Computed values

At the rVV10 level, Nb3Co3GeSi2 [P-6] shows a net moment of 0.16 μB/atom.
At the LDA level, KTiSe2 [R3m] ((0001) biaxial strain, ε = -4.5%) shows a net moment of 0.00 μB/atom.
At the PBE level, Sr2RuNbO6 [I4/m] ((001) biaxial strain, ε = +0.75%) shows a net moment of 0.10 μB/atom.
According to PBE, Cr2Ag10Al3 [Immm] has a net moment of 0.00 μB/atom.
According to vdW-DF, TiVO4 [I-4m2] has a net moment of 0.17 μB/atom.
At the LDA level, L10 NiFe shows a net moment of 1.45 μB/atom. Experiment gives Fe0.5Ni0.5 (alloy, Fm-3m) a saturation moment per atom of 1.65 μB (magnetisation).
At the PBE level, TiTa2NbCo8 [R3m] (+1.6% axial strain in the [0001] direction) shows a net moment of 0.19 μB/atom.
According to r²SCAN, CuCrSbO4 [Imma] has a net moment of 0.32 μB/atom.
According to B3LYP, MgFeF4 [Cmmm] (-2.25% axial strain in the [001] direction) has a net moment of 0.67 μB/atom.
At the PBEsol level, InTiF4 [P-43m] shows a net moment of 0.17 μB/atom.
According to r²SCAN, B20 MnSi ((001) biaxial strain, ε = -0.75%) has a net moment of 0.95 μB/atom. Experiment gives unstrained MnSi (cubic B20, P213) a saturation moment per atom of 0.2 μB (single crystal, SQUID magnetometry).
At the PBE level, CrNbCN [P4/mmm] (remark: not the ground state) shows a net moment of 0.63 μB/atom.
At the LDA level, Sm2YCdZn4 [R-3m] (-1% axial strain in the [0001] direction) shows a net moment of 1.50 μB/atom.
According to PBE, W2CoC2 [P4/mbm] has a net moment of 0.00 μB/atom.
According to r²SCAN, TiFe3O6 [R3] has a net moment of 1.40 μB/atom.
According to LDA, RbVFeO6 [Imma] has a net moment of 0.24 μB/atom.